Calculated properties

PET-OMat-S (machine-learned potential) gives V3Pd2Pt (space group #123) (uniaxially strained by +0.8% along [110]) a V/N of 14 Å^3/atom.
LDA predicts that Bi2S2Se (space group #71) has a formation enthalpy of -0.4 eV/atom.
mTASK gives SrCu2SiS4 (space group #113) an electronic density of states near the Fermi level (within about 0.4 eV) of 0.497 states/eV per atom.
PBEsol+SOC gives anhydrous copper nitroprusside (FeCuC5N6O) a largest atomic spin magnetic moment of 0.633 μ_B and a magnitude of the largest atomic orbital magnetic moment of 0.099 μ_B.
HSE06 gives Ag2AsOF5 (space group #44) (+2% equibiaxial strain in (001)) a computed band gap of 3.3 eV.
PBEsol predicts that MgB2Se4 (space group #87) has a directionally averaged hole effective mass (harmonic mean) of 0.493 mₑ, a Voigt–Reuss–Hill shear modulus of 22.20 GPa, an isotropic Young's modulus in the Voigt–Reuss–Hill (VRH) scheme of 54.92 GPa, an elastic modulus C11 of 54.64 GPa and an elastic modulus C12 of 20.30 GPa.
rVV10 predicts that C30H15IN9 (space group #1) (pressurized to 3 GPa) has a largest atomic spin magnetic moment of 0.013 μ_B.
r2SCAN+rVV10 gives MnS6F2 (space group #12) (-3.6% equibiaxial strain in (010)) a V/N of 18 Å^3/atom.
rev-vdW-DF2 predicts that Mo2VSe2Te4 (space group P3m1) (-1% biaxial strain in the (0001) plane) has a V/N of 24 Å^3/atom.
HSE06 gives InAlSe2 (space group I-42d) a me* of 0.35 mₑ.
PBEsol predicts that Rb2MgMnF6 (space group #123) (biaxially strained by +1.5% in the (001) plane, cell otherwise fixed) (remark: not the ground state) has a net magnetic moment μ of 0.5 μB/atom.
r2SCAN+rVV10 predicts that C5FeO5 (space group #15) has a me* of 3.71 mₑ.
SevenNet-0 (machine-learned potential) gives PtCu15 (space group #187) a Voigt–Reuss–Hill shear modulus of 42.95 GPa, an isotropic Young's modulus in the Voigt–Reuss–Hill (VRH) scheme of 117.4 GPa, an elastic modulus C11 of 204.4 GPa, an elastic modulus C12 of 121.8 GPa, an elastic modulus C13 of 109.4 GPa and an elastic modulus C33 of 231.1 GPa.
HSE06+D3(BJ) predicts that C8H4Cl2N2 (space group #15) (pressurized to 4 GPa) has a computed smallest valence-to-conduction band gap at the same k-point of 3.264 eV.
LDA gives SnHfS2Se2 (space group C2/m) an electronic density of states near the Fermi level (within about 0.2 eV) of 0.227 states/eV per atom.
SevenNet-0 (machine-learned potential) gives NiAs-type ScTe (strained +0.75% in shear between [1-100] and [11-20]) an E(ε) − E(0) of 0.066 meV atom⁻¹ and a shear stress σs of 0.109 GPa.
LDA gives AuGe4 (space group #152) (lattice parameters set to IrGe4 values) an electronic density of states near the Fermi level (within about 0.4 eV) of 0.394 states/eV per atom.
HSEsol predicts that Ta2PdS6 (space group #12) (+2% equibiaxial strain in (100)) has a computed band gap of 0.4 eV. When Ta2PdS6 (C2/m) is measured, the band gap is 0.82 eV (nanostructure, 3 layers).
PBEsol gives Rh4AuMg3 (space group #65) a V/N of 15 Å^3/atom.
rev-vdW-DF2 gives CO2 (space group #136) (pressurized to 2 GPa) (remark: doubtful) a directionally averaged hole effective mass (harmonic mean) of 2.429 mₑ.
optB86b-vdW gives Pt10NiPd (space group #10) a net magnetic moment μ of 0.1 μB/atom.
PBEsol gives CoSnBr6 (space group #148) a formation enthalpy of -0.6 eV/atom.
PBEsol predicts that BaLaMn2S5 (space group #123) (-0.75% equibiaxial strain in (001)) has an εzz (z normal to the (001) plane) of 0.496 %.
r2SCAN predicts that Ge4P5N3 (space group #146) (lattice parameters set to Sn4P5N3 values) has a mean nearest-neighbour distance of 1.845 Å and a mean distance between the germanium site and the 6 closest atoms of 2.577 Å.
DD-RSH-CAM gives K2BaTa2O7 (space group #139) (lattice parameters set to K2SrTa2O7 values) a computed smallest valence-to-conduction band gap at the same k-point of 5.443 eV.
r2SCAN+D3(BJ) predicts that C7H6P2 (space group P21) has a formation enthalpy of 0.0 eV/atom.
HSE06 gives LaSn (space group #221) a computed band gap of 0.0 eV.
HSE06 gives CsRbCdFeH6 (space group #156) (lattice parameters set to CsRbMgFeH6 values) a mean nearest-neighbour distance of 1.930 Å and a mean distance between the cadmium site and the 6 closest atoms of 2.093 Å.
rVV10 gives C2H4O2SSe (space group #7) a lowest zone-centre optic mode frequency (negative when imaginary) of 33.34 cm^-1.
LDA gives Cu4Ag2Al9 (space group #12) an electronic density of states near the Fermi level (within about 0.4 eV) of 0.324 states/eV per atom.
r2SCAN gives MgSn5S6 (space group #12) a me* of 0.19 mₑ.
PBEsol gives NbRh2Co (space group #123) a V/N of 13 Å^3/atom.